{"compound": "K2Ti4O9", "space_group": "C2/m, #12", "system": "at 4 GPa", "lab value": "K2Ti4O9 (C2/m) at ambient pressure: band gap = 3.54 eV (optical absorption edge)", "method": "DD-r2SCANH", "calculated band gap Eg [eV]": 5.94}
{"compound": "LaPdAs", "space_group": "I4_1md, #109", "method": "MACE-MPA-0 (machine-learned potential)", "G_VRH [GPa]": 28.50, "E_Hill [GPa]": 76.90, "elastic stiffness constant C11 [GPa]": 118.0, "elastic stiffness constant C12 [GPa]": 58.60, "elastic stiffness constant C13 [GPa]": 66.04, "elastic stiffness constant C33 [GPa]": 157.0}
{"compound": "In2AlPAs2", "space_group": "P-3m1, #164", "method": "PET-OMAD-S (machine-learned potential)", "volume per atom [Å^3/atom]": 20.4}
{"compound": "CrRu2Rh6", "space_group": "C2/m, #12", "method": "MS-PBEl", "near-Fermi-level density of states (DOS, window half-width ≈ 0.2 eV) [states/eV per atom]": 1.057}
{"compound": "CF3I", "space_group": "Cmce, #64", "system": "at 0.5 GPa", "method": "r2SCAN+D3(BJ)", "maximum first-shell C–neighbour separation r_max [Å]": 1.330, "relative volume variation [%]": -5.905}
{"compound": "Ba2Sc2O5", "space_group": "Pbam, #55", "system": "at 6 GPa", "method": "HSE", "maximum first-shell Ba–neighbour separation r_max [Å]": 2.912, "relative volume variation [%]": -4.940}
{"compound": "Zr3Si5C8", "space_group": "P3m1, #156", "method": "r²SCAN", "remark": "doubtful: the gap is so narrow that the bands may be inverted", "hole effective mass mh* harmonically averaged over directions [m_e]": 0.194}
{"compound": "Ca2ZnNSb", "space_group": "P2_1/m, #11", "method": "optB88-vdW", "volume per atom [Å^3/atom]": 22.0}
{"compound": "ordered Nb2MoSi1.5Ge0.5", "space_group": "Cm, #8", "method": "r²SCAN", "volume per atom [Å^3/atom]": 15.5}
{"compound": "KNaBeGeBr6", "space_group": "R3, #146", "method": "HSE", "volume per atom [Å^3/atom]": 34.7}
{"compound": "ordered GaAs0.5Sb0.5", "space_group": "Aem2, #39", "lab value": "GaAs0.5Sb0.5 (alloy, F-43m): band gap = 0.81 eV", "method": "GGA-PBEsol", "remark": "doubtful: the gap is so narrow that the bands may be crossed or inverted", "calculated band gap Eg [eV]": 0.04}
{"compound": "CSe2", "space_group": "P4_2/mnm, #136", "system": "at 2 GPa", "method": "r2SCAN0", "calculated lowest direct bandgap [eV]": 3.471}